Relaxed structures from a DFT study of C on Zr's site in ZrSiO4 (I41/amd)

They can include metastable forms and reference structures, such as a clean host or a free molecule. Learned potentials proposed many of the starting structures, and made any amorphous part.

A periodic cell (CO168Si42Zr41, charge -3, atomic moments summing to 0.6 μB), relaxed in r2SCAN:
252
Lattice="-13.2452 0 5.988 -6.6226 -13.2452 0 3.3113 3.3113 14.9701" pbc="T T T"
O -4.405 -8.319 0.398
Si -3.299 -4.96 0.754
O -6.623 -10.423 1.112
O -6.622 -12.821 1.167
C -6.621 -9.095 1.158
O -9.919 -12.823 1.809
O -3.271 -6.157 1.845
O -3.305 -3.732 1.82
Si -6.623 -11.667 2.276
Si -6.621 -4.949 2.254
Zr -3.316 -1.657 2.251
O -1.216 -1.651 2.669
O -5.391 -1.617 2.69
O -8.042 -8.204 3.014
O -5.199 -8.201 3.017
O -12.038 -11.623 3.314
O -7.849 -11.574 3.309
O -7.84 -4.959 3.352
O -5.403 -4.957 3.352
Zr -9.959 -11.572 3.74
Si -6.621 -8.25 3.731
Zr -9.931 -4.989 3.749
Si -6.621 -1.647 3.746
Zr -3.316 -4.982 3.755
O -10.026 -9.533 4.213
O -10.057 -7.019 4.233
O -3.182 -7.014 4.234
O -9.935 -2.878 4.166
O -3.304 -2.871 4.172
O -3.299 -0.43 4.173
O -13.195 -9.516 4.796
O -6.62 -9.499 4.836
O -13.19 -7.063 4.798
O -6.619 -2.864 4.822
O -6.626 -0.433 4.828
O -0.002 -0.42 4.805
O -6.622 -7.048 4.88
Zr -13.247 -11.586 5.241
Si -9.957 -8.281 5.235
Zr -13.243 -4.991 5.235
Zr -6.621 -4.984 5.244
Si -9.934 -1.663 5.238
Si -3.306 -1.653 5.242
Zr -6.625 -11.552 5.253
O -17.782 -11.599 5.654
O -15.338 -11.594 5.662
O -11.162 -11.624 5.676
O -8.715 -11.593 5.666
O -8.717 -4.963 5.682
O -4.525 -4.96 5.682
O -11.163 -4.93 5.683
O -2.077 -4.929 5.689
O -15.226 -8.276 6.221
O -8.725 -8.284 6.304
O -4.514 -8.282 6.303
O -11.154 -1.668 6.311
O -8.716 -1.662 6.313
O -4.525 -1.655 6.316
O -2.086 -1.656 6.315
O -11.15 -8.294 6.35
Si -16.563 -11.596 6.73
Si -9.935 -11.601 6.737
Zr -13.243 -8.283 6.741
Zr -6.624 -8.267 6.708
Si -9.939 -4.964 6.744
Si -3.306 -4.962 6.749
Zr -13.248 -1.673 6.725
Zr -6.619 -1.664 6.733
O -13.235 -10.385 7.16
O -6.625 -10.374 7.167
O -13.231 -6.185 7.166
O -6.625 -6.187 7.185
O -13.247 -3.744 7.168
O -6.627 -3.745 7.17
O -6.626 0.424 7.168
O 0 0.436 7.159
O -16.539 -10.401 7.825
O -9.933 -10.385 7.812
O -9.941 -6.186 7.815
O -3.304 -6.189 7.811
O -9.931 -3.747 7.822
O -3.314 -3.745 7.823
O -9.94 0.42 7.795
O -3.305 0.426 7.81
Si -13.237 -11.6 8.233
Zr -16.633 -8.264 8.19
Zr -9.938 -8.286 8.223
Zr -3.314 -8.286 8.211
Si -13.242 -4.966 8.236
Si -6.624 -4.963 8.242
Zr -9.932 -1.659 8.235
Si -0.001 1.651 8.235
Zr -3.311 -1.667 8.251
O -14.464 -8.287 8.633
O -7.849 -8.283 8.646
O -5.406 -8.293 8.647
O -12.019 -8.287 8.684
O -12.024 -1.653 8.66
O -7.845 -1.663 8.658
O -5.406 -1.659 8.659
O -1.215 -1.658 8.657
O -18.64 -11.577 9.294
O -14.452 -11.607 9.308
O -12.018 -11.596 9.306
O -12.02 -4.966 9.306
O -7.844 -4.965 9.313
O -5.402 -4.964 9.305
O -14.452 -4.947 9.317
O -1.22 1.641 9.305
O 1.22 1.649 9.301
Zr -16.532 -11.57 9.726
Si -13.268 -8.286 9.723
Si -6.629 -8.292 9.716
Zr -9.928 -4.975 9.737
Si -6.625 -1.662 9.732
Si 0.005 -1.66 9.73
Si -13.245 -1.648 9.731
Zr -3.308 1.637 9.739
Zr -3.31 -4.977 9.761
O -3.314 -7.091 10.14
O -9.927 -0.437 10.148
O -3.311 -0.446 10.145
O -16.462 -9.531 10.2
O -9.926 -9.515 10.155
O -9.93 -7.07 10.156
O -9.936 -2.876 10.159
O -3.309 -2.875 10.16
O -13.258 -9.506 10.802
O -6.65 -9.517 10.783
O -13.257 -7.066 10.802
O -6.625 -7.074 10.79
O -13.238 -2.866 10.806
O -6.631 -2.883 10.797
O -6.637 -0.437 10.793
O 0.02 -0.435 10.792
Si -16.53 -8.277 11.22
Si -9.934 -8.294 11.223
Si -3.313 -8.324 11.19
Zr -13.251 -4.97 11.225
Zr -6.599 -4.975 11.239
Si -9.928 -1.653 11.226
Si -3.31 -1.658 11.244
Zr -6.615 1.644 11.232
Zr -0.003 1.643 11.23
O -17.775 -11.606 11.645
O -11.16 -4.977 11.639
O -4.529 -4.998 11.623
O -2.09 -4.999 11.618
O 2.095 1.641 11.642
O -15.328 -11.626 11.656
O -8.723 -4.976 11.655
O -4.526 1.627 11.657
O -2.093 1.622 11.656
O -4.553 -8.397 12.232
O -15.327 -8.293 12.327
O -11.157 -8.297 12.288
O -8.715 -8.291 12.295
O -8.713 -1.662 12.3
O -11.156 -1.644 12.289
O -4.561 -1.619 12.263
O -2.059 -1.617 12.263
Zr -13.248 -8.285 12.721
Zr -6.622 -8.279 12.71
Si -9.947 -4.981 12.723
Si -3.308 -5.008 12.745
Zr -13.244 -1.655 12.723
Zr -6.597 -1.672 12.729
Zr -0.021 -1.673 12.732
Si -9.932 1.636 12.715
Si -3.309 1.602 12.743
O -13.24 -10.378 13.147
O -6.628 -10.377 13.143
O -13.242 -6.189 13.146
O -6.632 -6.199 13.129
O -6.621 -3.764 13.137
O -13.231 -3.747 13.149
O -6.63 0.433 13.144
O 0.019 0.435 13.145
O -3.309 -6.382 13.55
O -3.306 -3.669 13.587
O -16.557 -10.388 13.778
O -9.932 -10.385 13.778
O -9.977 -6.212 13.777
O -9.984 -3.748 13.775
O -9.942 0.42 13.792
O -3.309 0.402 13.825
Zr -3.313 -8.286 14.112
Zr -9.932 -8.295 14.215
Si -13.244 -4.969 14.221
Si -6.649 -4.984 14.232
Zr -9.931 -1.677 14.219
Si -6.621 1.647 14.22
Si 0.004 1.651 14.22
Zr -3.308 -1.825 14.305
O -14.461 -8.291 14.647
O -12.026 -8.287 14.635
O -7.84 -8.286 14.64
O -5.399 -8.289 14.632
O -12.027 -1.655 14.637
O -5.431 -1.642 14.635
O -1.189 -1.638 14.639
O -7.858 -1.66 14.653
O -7.957 -4.965 15.197
O -14.47 -4.969 15.279
O -12.034 -4.977 15.299
O -7.846 1.648 15.284
O -5.408 1.657 15.294
O -1.21 1.662 15.295
O 1.227 1.651 15.287
O -5.53 -5.01 15.363
Si -13.24 -8.29 15.714
Si -6.617 -8.286 15.711
Zr -9.937 -4.979 15.726
Si -6.63 -1.653 15.721
Zr -9.931 1.637 15.702
Zr -3.309 1.628 15.708
O -16.557 -9.528 16.091
O -9.939 -9.507 16.129
O -9.947 -7.077 16.137
O -9.949 -2.877 16.138
O -3.309 -2.779 16.123
O -9.943 -0.445 16.14
O -3.309 -0.339 16.246
O -13.224 -9.512 16.78
O -13.242 -7.071 16.783
O -6.641 -7.09 16.805
O -13.237 -2.883 16.781
O -6.659 -2.85 16.811
O -6.621 -0.424 16.785
Si -9.943 -8.295 17.207
Zr -13.26 -4.974 17.226
Zr -6.544 -4.956 17.171
Si -9.941 -1.664 17.216
Zr -6.613 1.648 17.216
O -8.708 -4.978 17.602
O -8.713 1.637 17.63
O -11.152 -4.978 17.657
O -4.538 1.689 17.659
O -15.318 -8.395 18.221
O -11.158 -8.29 18.285
O -11.16 -1.67 18.287
O -8.722 -1.639 18.287
Zr -13.25 -8.277 18.702
Si -9.901 -4.978 18.698
Si -9.931 1.627 18.703
O -13.24 -6.2 19.123
O -13.251 -3.763 19.128
O -6.626 2.872 19.142
O -9.936 0.411 19.778
O -9.929 2.835 19.782
Si -13.221 -4.983 20.222
O -12.007 -1.661 20.643

A periodic cell (CO64Si16Zr15, charge -1, atomic moments summing to 0.7 μB), relaxed in r2SCAN with forces of up to 0.28 eV/Å left:
96
Lattice="6.6226 -6.6226 5.988 6.6226 6.6226 5.988 -6.6226 -6.6226 5.988" pbc="T T T"
O -1.222 -1.577 2.649
O 1.222 -1.576 2.649
Si 0 -1.625 3.715
Zr 3.346 1.66 3.749
O 3.29 -2.867 4.159
O 3.322 -0.429 4.167
O 0 -2.86 4.771
O 0 -0.421 4.801
Zr 0 -4.921 5.23
Si 3.312 -1.651 5.249
O 4.511 1.707 5.649
O -4.533 -4.963 5.654
O -2.091 -4.969 5.666
O 2.09 -4.971 5.666
O 4.533 -4.963 5.655
O 2.079 1.654 5.687
O 2.026 -1.644 6.267
O 4.428 -1.674 6.386
Si -3.317 -4.971 6.73
Si 3.317 -4.971 6.731
Zr -0.002 -1.669 6.726
Si 3.315 1.669 6.736
Zr 6.623 4.988 6.701
O 6.622 -6.046 7.118
O 0.001 -3.755 7.134
O 0 -6.187 7.166
O 6.623 0.547 7.15
O 6.622 3.001 7.235
O 6.622 -3.565 7.36
C 6.625 -2.284 7.738
O -3.316 -6.191 7.799
O 3.316 -6.191 7.799
O -3.308 -3.763 7.809
O 3.308 -3.761 7.809
O 3.318 0.456 7.811
O 3.318 2.89 7.807
Zr 3.299 -1.656 8.136
Zr -3.302 -8.268 8.244
Zr 3.301 -8.268 8.243
Si 0 -4.961 8.238
Si 6.622 1.713 8.227
Si 6.622 -4.972 8.304
O 5.537 -1.913 8.608
O 7.712 -1.918 8.611
O -1.222 -1.675 8.65
O -1.219 -8.307 8.67
O 1.219 -8.307 8.671
O 1.222 -1.675 8.651
O 5.395 -4.963 9.336
O 7.85 -4.963 9.336
O -1.242 -4.913 9.268
O 1.242 -4.913 9.269
O 5.406 1.694 9.325
O 7.839 1.694 9.324
Zr 3.277 -4.961 9.734
Si -0.001 -1.691 9.731
Zr 3.326 1.667 9.72
Zr 9.92 1.669 9.724
Si 0 -8.298 9.797
Si 6.622 -1.692 9.863
O 3.333 -9.49 10.147
O 3.375 -2.866 10.136
O 9.873 -2.867 10.135
O 3.426 -0.445 10.117
O 9.821 -0.444 10.116
O 3.3 -7.052 10.156
O 0 -6.948 10.614
O 0 -9.633 10.669
O 0 -2.89 10.818
O 0 -0.443 10.779
O 6.623 -0.413 10.774
O 6.62 -2.888 10.903
Zr -0.001 -11.551 11.15
Si 3.311 -8.274 11.239
Si 3.344 -1.649 11.209
Si 9.903 -1.649 11.207
Zr -0.001 -5.089 11.297
Zr 6.623 -5.004 11.275
O 2.111 -4.915 11.636
O 4.543 -4.971 11.674
O 4.597 -8.267 12.255
O 4.552 -1.65 12.303
O 8.695 -1.651 12.3
O 2.11 -1.62 12.264
O 11.135 -1.619 12.264
O 2.194 -8.299 12.374
Si 3.308 -4.954 12.723
Zr 6.623 -1.665 12.838
O 6.624 -6.21 13.139
O 6.623 -3.772 13.186
O 3.302 -6.166 13.8
O 3.305 -3.734 13.795
Zr 3.327 -8.278 14.123
Si 6.623 -5.007 14.224
O 5.389 -5.05 15.27
O 7.856 -5.05 15.271

A periodic cell (CO64Si16Zr15), relaxed in r2SCAN with forces of up to 0.22 eV/Å left:
96
Lattice="6.6226 -6.6226 5.988 6.6226 6.6226 5.988 -6.6226 -6.6226 5.988" pbc="T T T"
O -1.193 -1.599 2.693
O 1.25 -1.588 2.685
Zr 3.348 1.712 3.738
Si 0.036 -1.617 3.759
O 3.346 -2.905 4.157
O 3.445 -0.44 4.204
O 0.088 -2.844 4.819
O 0.085 -0.379 4.798
Si 3.36 -1.692 5.192
Zr 0.006 -4.969 5.256
O 2.081 1.635 5.648
O -2.118 -4.983 5.669
O 2.112 -4.966 5.668
O -4.583 -4.914 5.683
O 4.569 -4.925 5.667
O 4.511 1.683 5.662
C 5.851 -2.727 6.124
O 4.807 -1.992 6.244
O 2.296 -1.64 6.372
Si -3.336 -4.962 6.743
Si 3.325 -4.967 6.741
Zr 0.009 -1.658 6.74
Si 3.302 1.639 6.733
Zr 6.61 4.922 6.777
O 6.357 -3.479 7.04
O 6.606 -6.033 7.113
O 0.017 -3.764 7.135
O 6.584 0.52 7.127
O 0.004 -6.209 7.211
O 6.643 2.961 7.266
O -3.349 -6.187 7.815
O 3.316 -6.191 7.804
O -3.284 -3.753 7.812
O 3.344 -3.741 7.811
O 3.346 0.417 7.81
O 3.299 2.859 7.811
Zr -3.306 -8.277 8.211
Si -0.003 -4.957 8.25
Si 6.559 -4.868 8.218
Si 6.625 1.65 8.24
Zr 3.323 -8.283 8.253
Zr 3.324 -1.66 8.363
O -1.223 -8.362 8.646
O -1.246 -1.707 8.629
O 1.227 -8.415 8.729
O 1.197 -1.712 8.667
O 5.258 -1.64 8.85
O 7.924 -1.652 8.855
O 7.819 -4.775 9.199
O -1.245 -4.909 9.281
O 1.237 -4.921 9.286
O 5.367 -4.882 9.275
O 7.844 1.643 9.33
O 5.418 1.681 9.344
Si -0.023 -8.175 9.704
Zr 3.262 -4.975 9.743
Si -0.05 -1.783 9.706
Si 6.598 -1.619 9.72
Zr 9.91 1.608 9.716
Zr 3.356 1.676 9.728
O 3.372 -9.498 10.142
O 3.315 -7.065 10.136
O 3.232 -2.879 10.212
O 9.963 -2.885 10.195
O 3.2 -0.406 10.208
O 9.994 -0.406 10.211
O -0.05 -6.933 10.629
O 6.589 -2.845 10.836
O -0.019 -0.527 10.774
O 6.603 -0.414 10.847
O -0.185 -9.463 10.933
O -0.025 -2.922 10.852
Zr 0.028 -11.823 11.1
Si 3.354 -8.278 11.239
Zr 6.622 -4.917 11.22
Si 9.939 -1.653 11.24
Zr -0.004 -5.045 11.322
Si 3.271 -1.643 11.256
O 2.11 -4.969 11.654
O 4.547 -4.979 11.652
O 4.653 -8.244 12.216
O 2.186 -8.326 12.319
O 8.718 -1.653 12.323
O 2.061 -1.63 12.332
O 4.505 -1.636 12.308
O 11.156 -1.646 12.333
Si 3.323 -4.971 12.723
Zr 6.624 -1.656 12.697
O 6.658 -6.195 13.147
O 6.626 -3.753 13.131
O 3.343 -6.171 13.813
O 3.308 -3.741 13.786
Zr 3.175 -8.281 14.162
Si 6.634 -4.97 14.19
O 5.429 -4.97 15.285
O 7.843 -4.962 15.287

A periodic cell (CO64Si16Zr15, charge +4), relaxed in HSE06 with forces of up to 0.14 eV/Å left:
96
Lattice="6.6226 -6.6226 5.988 6.6226 6.6226 5.988 -6.6226 -6.6226 5.988" pbc="T T T"
O 1.163 -1.646 2.634
O -1.248 -1.614 2.682
Si -0.025 -1.602 3.745
Zr 3.319 1.677 3.746
O 3.326 -2.841 4.123
O 3.281 -0.397 4.095
O 0.003 -2.871 4.764
O 0.002 -0.418 4.835
Si 3.291 -1.599 5.139
Zr 0.021 -4.986 5.315
O 2.13 -4.968 5.671
O -4.525 -4.928 5.659
O -2.078 -4.949 5.67
O 4.573 -4.908 5.678
O 2.127 1.672 5.668
O 4.58 1.652 5.674
O 5.884 -0.907 6.137
O 4.613 -1.531 6.196
O 2.185 -1.662 6.301
Si -3.3 -4.942 6.738
Zr 0.078 -1.641 6.697
Si 3.342 1.674 6.75
Zr 6.603 5.119 6.746
Si 3.347 -4.947 6.756
O -0.011 -6.163 7.145
O 6.619 -5.981 7.135
O 0.037 -3.723 7.142
O 6.587 2.855 7.095
O 6.999 -3.478 7.251
C 7.728 -2.44 7.375
O -3.314 -6.152 7.811
O -3.336 -3.713 7.835
O 3.341 -3.72 7.819
O 3.361 0.45 7.818
O 3.331 2.895 7.827
O 3.343 -6.158 7.863
Zr -3.322 -8.267 8.175
Si 0.007 -4.943 8.21
Zr 3.257 -8.264 8.258
Si 6.67 -4.899 8.307
Zr 3.339 -1.638 8.279
O 7.803 -1.826 8.525
Si 6.622 2.195 8.502
O -1.252 -8.284 8.594
O -1.115 -1.612 8.648
O 1.259 -1.609 8.615
O 1.163 -8.185 8.691
O 5.288 -1.642 8.774
O 1.195 -4.976 9.32
O -1.21 -4.883 9.283
O 5.423 -4.839 9.301
O 5.394 1.711 9.329
O 7.87 1.728 9.31
O 7.864 -4.921 9.356
Si -0.082 -8.401 9.694
Zr 3.308 -4.955 9.741
Si 0.1 -1.583 9.725
Zr 3.27 1.631 9.737
Si 6.499 -1.662 9.753
Zr 9.984 1.691 9.752
O 3.237 -9.517 10.177
O 3.208 -2.894 10.182
O 9.977 -2.833 10.179
O 3.253 -0.435 10.166
O 9.943 -0.426 10.173
O 3.142 -7.085 10.271
O -0.028 -9.642 10.64
O 6.727 -0.42 10.746
O -0.376 -7.103 10.833
O 6.658 -2.853 10.821
O 0.035 -2.795 10.8
O 0.04 -0.405 10.823
Zr 0.02 -11.568 11.127
Zr -0.022 -4.776 11.101
Si 3.275 -1.658 11.228
Si 3.269 -8.344 11.253
Zr 6.625 -4.935 11.268
Si 9.939 -1.629 11.276
O 4.458 -4.989 11.63
O 1.966 -5.048 11.718
O 2.069 -1.633 12.323
O 4.522 -1.645 12.264
O 11.17 -1.61 12.327
O 4.424 -8.301 12.359
O 8.726 -1.639 12.351
O 1.857 -8.562 12.457
Si 3.25 -5.005 12.731
Zr 6.617 -1.648 12.726
O 6.618 -6.189 13.105
O 6.618 -3.751 13.148
O 3.248 -6.238 13.806
O 3.289 -3.777 13.795
Si 6.619 -4.989 14.195
Zr 3.551 -8.239 14.356
O 5.396 -5.056 15.256
O 7.843 -5.031 15.254

A periodic cell (CO64Si16Zr15, charge +3, net moment 1 μB), relaxed in HSE06 with forces of up to 0.19 eV/Å left:
96
Lattice="6.6226 -6.6226 5.988 6.6226 6.6226 5.988 -6.6226 -6.6226 5.988" pbc="T T T"
O -1.271 -1.407 2.604
O 1.174 -1.399 2.584
Si -0.043 -1.534 3.634
Zr 3.33 1.622 3.766
O -0.033 -3.113 4.085
O 3.219 -2.864 4.094
O 3.282 -0.439 4.143
O -0.11 -0.556 4.892
Si 3.228 -1.673 5.213
Zr 0.006 -5.122 5.296
O -2.07 -4.969 5.682
O 2.089 -4.988 5.674
O -4.521 -4.925 5.669
O 4.531 -4.92 5.669
O 2.109 1.661 5.673
O 4.569 1.658 5.679
O 6.524 -0.329 6.021
O 1.903 -1.743 6.161
O 4.35 -1.663 6.33
Si -3.299 -4.954 6.745
Zr 6.617 5.143 6.724
Si 3.315 -4.969 6.753
Zr 0.034 -1.591 6.817
Si 3.331 1.664 6.752
O 6.594 -5.932 7.094
O -0.024 -3.717 7.057
O -0.005 -6.167 7.186
O 6.592 2.968 7.248
O 7.001 -3.475 7.28
C 7.743 -2.452 7.398
O -3.282 -6.162 7.827
O 3.287 -3.767 7.836
O 3.268 0.446 7.813
O 3.361 2.893 7.818
O 3.294 -6.183 7.853
O -3.339 -3.735 7.851
Zr -3.33 -8.267 8.211
Zr 3.27 -8.274 8.233
Si -0.009 -4.89 8.203
Zr 3.402 -1.66 8.152
Si 6.661 -4.908 8.31
O 7.816 -1.831 8.544
O 1.268 -1.603 8.626
O -1.245 -8.253 8.658
O 1.181 -8.263 8.67
O -1.123 -1.612 8.719
Si 6.602 2.39 8.736
O 5.296 -1.687 8.805
O 1.186 -4.859 9.306
O 5.416 -4.869 9.308
O -1.212 -4.836 9.297
O 5.383 1.512 9.3
O 7.855 1.547 9.283
O 7.849 -4.988 9.364
Si -0.041 -8.4 9.703
Zr 3.273 -4.937 9.74
Zr 3.305 1.585 9.73
Zr 9.916 1.682 9.742
Si 6.508 -1.716 9.764
Si 0.132 -1.569 9.755
O 3.308 -9.528 10.17
O 3.248 -2.919 10.202
O 9.949 -2.859 10.175
O 3.282 -0.438 10.18
O 9.918 -0.449 10.166
O 3.114 -7.092 10.297
O -0.02 -9.563 10.733
O -0.019 -6.928 10.697
O 6.678 -2.913 10.82
O 0.06 -2.762 10.848
O 6.731 -0.508 10.808
O 0.064 -0.369 10.821
Zr 0 -11.526 11.134
Si 3.294 -8.36 11.25
Zr -0.015 -4.745 11.182
Si 3.305 -1.669 11.224
Zr 6.61 -4.97 11.272
Si 9.929 -1.652 11.265
O 4.477 -5.004 11.639
O 1.994 -5 11.706
O 4.546 -1.661 12.285
O 8.72 -1.663 12.344
O 2.098 -1.632 12.322
O 11.165 -1.617 12.296
O 4.436 -8.342 12.373
O 1.894 -8.6 12.489
Si 3.262 -5.009 12.733
Zr 6.618 -1.672 12.752
O 6.6 -6.162 13.142
O 6.595 -3.745 13.146
O 3.281 -6.261 13.781
O 3.282 -3.785 13.799
Si 6.607 -4.954 14.224
Zr 3.539 -8.259 14.37
O 5.383 -5.006 15.278
O 7.83 -4.968 15.275

A periodic cell (CO64Si16Zr15, charge +2), relaxed in HSE06:
96
Lattice="6.6226 -6.6226 5.988 6.6226 6.6226 5.988 -6.6226 -6.6226 5.988" pbc="T T T"
O -1.159 -1.784 2.652
O 1.289 -1.746 2.741
Zr 3.296 1.673 3.747
Si 0.025 -1.705 3.752
O 3.38 -0.409 4.209
O 3.518 -2.838 4.263
O -0.04 -0.493 4.838
O -0.025 -2.887 4.871
Zr -0.004 -4.989 5.264
Si 3.388 -1.6 5.267
O 4.517 -4.993 5.646
O 2.089 -4.882 5.644
O -4.505 -4.988 5.656
O -2.085 -4.954 5.685
O 2.114 1.65 5.668
O 4.569 1.6 5.658
O 2.229 -1.654 6.371
O 4.835 -1.35 6.394
Si 3.312 -4.922 6.718
Zr -0.097 -1.656 6.703
Si 3.337 1.631 6.736
Si -3.31 -4.959 6.754
Zr 6.667 4.957 6.779
O 0.064 -6.175 7.125
O 6.614 -3.886 7.125
O 6.649 2.671 7.1
O -0.038 -3.727 7.176
O 6.285 0.173 7.216
O 6.663 -6.328 7.268
C 5.549 -0.866 7.336
O -3.305 -6.182 7.837
O 3.291 -6.144 7.776
O -3.34 -3.745 7.837
O 3.37 -3.688 7.801
O 3.365 0.389 7.811
O 3.353 2.843 7.808
Zr 3.365 -8.286 8.159
Si 0.025 -4.973 8.21
Si 6.644 -5.017 8.235
Zr -3.238 -8.269 8.274
Si 6.577 1.613 8.291
Zr 3.079 -1.67 8.373
O 1.286 -8.378 8.538
O 5.447 -1.458 8.492
O -1.236 -1.638 8.626
O -1.119 -8.124 8.714
O 1.129 -1.653 8.658
O 7.973 -1.645 8.723
O -1.164 -5.059 9.323
O 5.425 -5.005 9.33
O 1.245 -4.901 9.281
O 5.372 1.624 9.33
O 7.821 1.559 9.287
O 7.842 -5.01 9.354
Si 0.144 -8.443 9.683
Zr 3.368 -4.968 9.702
Si 6.761 -1.643 9.713
Zr 9.988 1.646 9.738
Zr 3.254 1.678 9.75
Si -0.076 -1.617 9.757
O 3.43 -7.035 10.003
O 3.226 -9.47 10.118
O 3.328 -2.854 10.173
O 10.042 -2.883 10.176
O 3.306 -0.46 10.178
O 10.007 -0.434 10.174
O -0.022 -9.713 10.564
O 6.543 -2.873 10.722
O 0.656 -7.227 10.793
O -0.022 -2.879 10.787
O 6.604 -0.45 10.781
O -0.012 -0.457 10.857
Si 3.155 -8.183 11.083
Zr 0.039 -4.88 11.121
Zr 6.618 -4.981 11.22
Si 9.99 -1.656 11.232
Zr -0.003 -11.551 11.312
Si 3.335 -1.655 11.284
O 2.079 -4.977 11.65
O 1.604 -7.852 11.703
O 4.509 -4.972 11.651
O 8.736 -1.668 12.242
O 4.174 -8.265 12.329
O 2.12 -1.695 12.347
O 11.187 -1.674 12.323
O 4.554 -1.65 12.352
Si 3.298 -4.964 12.741
Zr 6.657 -1.67 12.715
O 6.615 -6.222 13.105
O 6.601 -3.774 13.131
O 3.245 -6.19 13.804
O 3.328 -3.747 13.836
Si 6.618 -5.009 14.211
Zr 3.308 -8.267 14.317
O 5.378 -5.082 15.242
O 7.872 -5.073 15.23

A periodic cell (CO64Si16Zr15, charge +1, net moment 1 μB), relaxed in HSE06 with forces of up to 0.17 eV/Å left:
96
Lattice="6.6226 -6.6226 5.988 6.6226 6.6226 5.988 -6.6226 -6.6226 5.988" pbc="T T T"
O -1.238 -1.622 2.664
O 1.18 -1.633 2.673
Si -0.038 -1.621 3.756
Zr 3.343 1.637 3.75
O 3.261 -2.875 4.149
O 3.291 -0.445 4.138
O -0.094 -2.843 4.822
O -0.087 -0.378 4.788
Si 3.26 -1.654 5.246
Zr -0.006 -4.967 5.282
O 2.097 1.652 5.647
O -2.112 -4.97 5.663
O 2.124 -4.983 5.665
O -4.561 -4.936 5.658
O 4.582 -4.92 5.68
O 4.55 1.602 5.695
O 1.964 -1.629 6.225
O 4.415 -1.68 6.338
Si -3.323 -4.972 6.74
Si 3.339 -4.964 6.744
Zr -0.007 -1.643 6.728
Si 3.304 1.645 6.737
Zr 6.637 4.935 6.776
O 6.902 -3.491 7.006
O 6.643 -6.034 7.112
O -0.016 -3.756 7.13
O 0 -6.189 7.205
O 6.7 0.42 7.248
O 6.608 2.883 7.178
O -3.321 -6.188 7.812
O 3.347 -6.182 7.825
O -3.339 -3.756 7.823
O 3.289 -3.76 7.822
O 3.273 0.452 7.834
O 3.315 2.873 7.798
Zr 3.303 -8.286 8.209
Si 0.004 -4.941 8.238
Si 6.688 -4.877 8.221
Zr 3.443 -1.661 8.174
Zr -3.318 -8.29 8.255
Si 6.618 1.732 8.3
O 1.218 -8.326 8.646
O 1.244 -1.685 8.62
O -1.219 -8.378 8.729
O -1.188 -1.687 8.65
O 5.343 -1.597 8.835
O 8.002 -1.654 8.872
O 5.431 -4.779 9.202
O -1.222 -4.907 9.297
O 1.231 -4.889 9.295
O 7.871 -4.877 9.284
O 5.386 1.648 9.318
O 7.836 1.716 9.345
Si 0.025 -8.144 9.71
Zr 3.29 -4.923 9.721
Si 0.05 -1.742 9.692
Si 6.655 -1.613 9.731
Zr 3.305 1.6 9.722
Zr 9.915 1.675 9.736
O 3.276 -9.531 10.132
O 3.185 -7.075 10.181
O 3.288 -2.898 10.2
O 10.042 -2.889 10.215
O 3.253 -0.418 10.208
O 10.049 -0.417 10.209
O 0.047 -6.913 10.661
O 0.021 -2.895 10.827
O 6.627 -2.837 10.845
O 0.019 -0.517 10.792
O 0.188 -9.449 10.93
O 6.652 -0.406 10.857
Zr -0.029 -11.814 11.101
Si 3.261 -8.325 11.174
Zr -0.01 -4.979 11.196
Zr 6.618 -4.911 11.226
Si 3.307 -1.661 11.242
Si 9.979 -1.651 11.259
O 4.506 -4.994 11.62
O 2.052 -5.006 11.698
C 0.775 -9.357 12.094
O 1.81 -8.627 12.222
O 2.086 -1.663 12.333
O 4.519 -1.648 12.336
O 8.748 -1.647 12.313
O 11.188 -1.637 12.338
O 4.309 -8.265 12.365
Si 3.306 -4.998 12.728
Zr 6.62 -1.653 12.699
O 6.586 -6.177 13.128
O 6.619 -3.749 13.128
O 3.263 -6.209 13.817
O 3.325 -3.775 13.801
Si 6.61 -4.964 14.188
Zr 3.304 -8.294 14.363
O 5.409 -4.964 15.293
O 7.807 -4.977 15.29
